{"formula": "CaPd3B", "sg": "P4mm", "case": "+1.5% shear strain between [001] and [110]", "xc": "mBEEF", "electronic density of states near the Fermi level (within about 0.2 eV) [states/eV per atom]": 0.383, "elastic strain energy [meV/atom]": 0.188, "shear stress component [GPa]": 0.197}
{"formula": "InCuAg2", "sg": "No. 123", "xc": "DFT-LDA", "electronic density of states near the Fermi level (within about 0.2 eV) [states/eV per atom]": 0.280, "mean carrier speed at the Fermi energy [10⁵ m/s]": 11.71}
{"formula": "Cd3Hg3Se5Te", "sg": "P3m1", "case": "-1% biaxial strain in the (10-10) plane", "xc": "PET-OMat-S (machine-learned potential)", "mean atomic volume [Å^3/atom]": 31}
{"formula": "ZrSSe", "sg": "No. 156", "xc": "PBE0", "theoretical electronic band gap [eV]": 2.0, "expt.": "ZrSSe (alloy, P-3m1): band gap 1.32 eV (optical absorption)"}
{"formula": "Sr6Ca2N4Se", "sg": "R3m", "xc": "DFT (PBEsol)", "enthalpy of formation [eV/atom]": -0.8}
{"formula": "HfNbIn", "sg": "I4mm", "xc": "DFT (PBEsol)", "enthalpy of formation [eV/atom]": -0.1}
{"formula": "ZrVB4", "sg": "Immm", "xc": "r2SCAN meta-GGA", "enthalpy of formation [eV/atom]": -0.8}
{"formula": "Al4InP3N2", "sg": "No. 160", "xc": "PET-OMAD-S (machine-learned potential)", "enthalpy of formation [eV/atom]": -0.4}
{"formula": "ordered Mg0.75Cd0.25O", "sg": "No. 65", "xc": "r2SCAN meta-GGA", "mean atomic volume [Å^3/atom]": 10}
{"formula": "ReB3", "sg": "R-3m", "xc": "r2SCAN meta-GGA", "bulk resistivity at room temperature [uOhm cm]": 57}
{"formula": "Ag2Zr8InMg", "sg": "No. 139", "xc": "DFT (PBEsol)", "remark": "doubtful: it relaxed to a cell whose proportions differ from the given one's by over 8%; without LO-TO splitting", "ω_max(Γ) [1/cm]": 245}
{"formula": "CoZrAs", "sg": "No. 216", "xc": "PET-OMat-S (machine-learned potential)", "remark": "without LO-TO splitting", "ω_max(Γ) [1/cm]": 245}
{"formula": "BAl3P3As", "sg": "No. 25", "xc": "DFT (PBEsol)", "enthalpy of formation [eV/atom]": -0.3}
{"formula": "AuIn2Sn2Sb", "sg": "R-3m", "xc": "HSEsol", "theoretical electronic band gap [eV]": 0.0}
{"formula": "GaB3N4", "sg": "No. 215", "xc": "PBEsol+D4", "compression modulus [GPa]": 322}
{"formula": "Ir3CoSb4S4", "sg": "No. 146", "xc": "MS-PBEl", "enthalpy of formation [eV/atom]": -0.4}